DFT results

| Compound | Space group | Case | Method | Result | expt. |
|---|---|---|---|---|---|
| NiCu2Al4 | R3m | (11-20) surface, 6.9 Å film | DFT (PBE) | surface energy 1.17 J/m2 | - |
| ordered NbAs0.5P0.5 | Imm2, orthorhombic | (010) surface, 6.8 Å thick film | DFT (PBEsol) | density of electronic states g(E) within roughly 0.2 eV on either side of the Fermi level 0.584 states/eV per atom | - |
| WSeTe | Imm2, orthorhombic | two-dimensional crystal, 1-layer slab | rev-vdW-DF2 | E_vac − E_VBM 5.00 eV | - |
| face-centered cubic Rh | - | (111) surface, 4.4 Å thick film | DFT (PBEsol) | workfunction 5.30 eV | work function 5.4 eV (fcc, (111) face) |
| LiAg | P63/mmc, hexagonal | (10-10) surface, 5.1 Å thick film | DFT (PBE) | density of electronic states g(E) within roughly 0.2 eV on either side of the Fermi level 0.333 states/eV per atom | - |
| rock-salt ZrC | Fm-3m | - | optB86b-vdW | density of electronic states g(E) within roughly 0.2 eV on either side of the Fermi level 0.154 states/eV per atom; mean Fermi velocity ⟨vF⟩ 5.606 10⁵ m/s | - |
| MnB2 | P6/mmm | Cu substituting for Mn, 1 in 8 | DFT (PBEsol) | lattice parameter a 2.991 angstrom; c lattice constant 2.909 angstrom; average distance from the dopant site to its 12 nearest neighbors 2.266 angstrom; per-atom volume change ΔV/V0 1.245 % | - |
| NaBiF6 | Fm-3m, cubic | neutral vacancy on the bismuth sublattice (V_Bi), supercell size: 32 atoms, reference: pure elements | DFT (PBEsol) | defect formation energy 16.58 eV | - |
| ordered In0.6Ga0.2Al0.2P | Imm2, orthorhombic | - | SevenNet-0 (machine-learned potential) | enthalpy of formation -0.33 eV/atom | - |
| YSc5N6 | C2/m | - | r2SCAN meta-GGA | lattice parameter a 10.74 angstrom; b 3.237 angstrom; c lattice constant 9.168 angstrom | - |
| VW2Si6 | Immm, orthorhombic | - | r2SCAN meta-GGA | density of electronic states g(E) within roughly 0.2 eV on either side of the Fermi level 0.287 states/eV per atom | - |
| YSc3AlN5 | R3m | neutral N interstitial, 30-atom cell | r2SCAN meta-GGA | largest displacement of a host atom 0.656 angstrom | - |
| NaCl-type YAs | - | (001) surface, 17.5 Å thick film | DFT (PBEsol) | density of electronic states g(E) within roughly 0.2 eV on either side of the Fermi level 0.105 states/eV per atom | - |
| CaCd2Sb2 | P-3m1 | (10-11) surface, 10.6 Å film | PBE+D3(BJ) | electron affinity (EA) 3.79 eV | - |
| ordered GaTe0.5Se0.5 | R3m, rhombohedral | two-dimensional crystal, N = 2 layers | PBE+D3(BJ) | cleaving energy 0.33 J/m2 | - |
| ordered InSe0.75S0.25 | Pm, monoclinic | - | PET-MAD-S 1.6+D3(BJ) (machine-learned potential) | arithmetic mean of the Voigt and Reuss shear moduli 20.83 GPa; Young's modulus (Voigt–Reuss–Hill average) 51.60 GPa; maximum phonon frequency at Γ (simulation cell) 300.0 1/cm; mixing energy relative to InS and InSe in the Pnnm structure 4.106 meV/atom; Poisson's ratio (Voigt–Reuss–Hill average) 0.239; polycrystalline longitudinal sound velocity 3.223 km s⁻¹ | - |